tetragonal GaInRh2 (space group P4/mmm)
functional: GGA-PBEsol
bulk modulus K: 192 GPa

orthorhombic InLiS2
functional: r²SCAN
bulk modulus K: 40 GPa

cubic GaNi27Si26(110) surface (space group Pm-3m), ISPIN = 1
functional: r²SCAN
remark: perhaps lowered by a distortion
surface energy: 0.6 J/m²

orthorhombic Ti3GeN (space group Cmcm)
functional: r2SCAN+rVV10
volume: 13 Å3/atom

Ca3Ni4Mn(SO4)8 (space group C2/m)
functional: r2SCAN+U
mass density: 3.42 g cm⁻³
decomposition energy ΔEd (compound minus competing phases): 15 meV/atom

orthorhombic OsDyB2(011) surface (space group Pnma)
functional: RPA, on RPBE's structures
CO adsorption energy (RPA): -2.05 eV

monoclinic FeSr2SbO6(100) surface (space group C2/m)
functional: HSE06, as a correction to r2SCAN+rVV10
remark: from the mean of two faces 2.2 eV apart; about 1.6 eV more on a face of like energy
ionisation potential at the HSE06 level: 5.49 eV
HSE06 electron affinity: 2.02 eV

YCu4Zn8 (space group I4/mmm)
functional: r²SCAN
volume: 14 Å3/atom

orthorhombic Ru2CoSc3 (space group Cmmm)
functional: r²SCAN
formation energy from the elements: -0.5 eV/atom

triclinic LaNbO6Te (space group P-1)
functional: r²SCAN
volume: 15 Å3/atom
experiment: volume = 14.45 Å³/atom (diffraction)

hexagonal SrAs2O6 (space group P63/mcm)
functional: r²SCAN
shear modulus μ: 63 GPa
tensile modulus: 161 GPa

tetragonal ZnPd15La16Sb32(001) surface (space group I-42m)
functional: r2SCAN+rVV10
work function: 4.5 eV

trigonal In2NbTi3N2 (space group P3m1), neutral V_In defect, In-rich growth conditions
functional: LDA
ΔEf: 1.7 eV

NbSe5 (space group Cmcm)
functional: optB86b-vdW
sliding barrier ΔE_slide: 4.16 meV/Å²
barrier height for layer gliding (at the higher-barrier gap where there are two): 4.16 meV/Å²

trigonal Ba3Fe3Ge2NbO14 (space group P321)
functional: r2SCANh
remark: the magnetic order is undecided
magnetic moment: 0.2 μB/atom

tetragonal La4As2O (space group I4/mmm)
functional: r2SCAN+rVV10
bulk modulus K: 78 GPa

monoclinic Al2BaSi2O8 (space group C2/c)
functional: r²SCAN
mass density: 3.37 g cm⁻³
decomposition energy ΔEd (compound minus competing phases): -51 meV/atom
cohesive energy: 6.45 eV/atom
experiment: density = 3.4 g/cm³ (celsian, from cell volume)

tetragonal AlFeSi(100) surface (space group I4mm)
functional: r²SCAN
remark: on (100), N next to Al and Si, H to Fe
energy of dissociatively adsorbed NH3 with adjacent fragments, using the r²SCAN functional: -1.28 eV

rhombohedral Al4CdAs4S (space group R3m)
functional: r2SCAN+rVV10
mass density: 3.97 g cm⁻³
decomposition energy ΔEd (compound minus competing phases): -11 meV/atom
cohesive energy: 3.82 eV/atom

monoclinic Sr2Na (space group C2/m)
functional: r²SCAN
formation energy from the elements: 0.0 eV/atom

orthorhombic Pr2SiN3(021) surface (space group Cmce)
functional: r²SCAN
surface energy: 1.0 J/m²

YAM (Al2Y4O9), Cr_Al defect
functional: r2SCAN, against HSE06's band edges
EC − ED: 2.57 eV
acceptor level above the VBM: 4.46 eV
depth of the deepest CTL from the closest band edge: 2.57 eV
photon energy ħω_max at the maximum of the defect emission band: 1.92 eV
classical capture barrier: 0.59 eV

tetragonal PbIn6Pt2Ce(105) surface (space group I4/mmm)
functional: RPBE
surface energy: 0.6 J/m²

tetragonal Ni2NdSb2 (space group I4/mmm)
functional: r²SCAN
volume: 20 Å3/atom